Simulation summary

With r2SCAN+D3(BJ), we obtain for CdTe (cadmium telluride) a cell volume per atom of 34 Å^3/atom. In experiments on it, the volume is 34.01 Å³/atom (diffraction).
With PBE+D3(BJ), we obtain for GaAlO₃ (#160) ([11̄00] axis strained uniaxially by -3%) a cell volume per atom of 10 Å^3/atom.
Calculations on zinc blende SnGe with WC yield a cell volume per atom of 29 Å^3/atom.
Calculations on Sn₂GeSiO₈ (#12) with DFT-LDA yield a cell volume per atom of 10 Å^3/atom.
With PET-MAD-S 1.6+D3(BJ) (machine-learned potential), we obtain for ZrGe₂SiO₈ (#65) ((001) plane strained biaxially by +0.8%) a cell volume per atom of 10 Å^3/atom.
Calculations on ZrTiSe4 (P-4m2) with MACE-MPA-0 (machine-learned potential) yield a cell volume per atom of 23 Å^3/atom. In experiments on ZrTiSe4 (P2/m), the volume is 23.13 Å³/atom (diffraction).
Calculations on In8TeSSe6 (Cm) (+1.6% biaxial strain in the (100) plane) with PBE+D3(BJ) yield a cell volume per atom of 30 Å^3/atom.
With DFT (PBE), we obtain for LaHfFe4Si4 (C2/m) a cell volume per atom of 15 Å^3/atom.